Simulation summary

Compound  Symmetry  lab value  Functional  Average volume per atom [Å³/atom]
IrGa3  No. 194  -  DFT (r2SCAN)  16
SrGeTeO6  No. 149  volume = 13.34 Å³/atom (diffraction)  DFT (r2SCAN)  14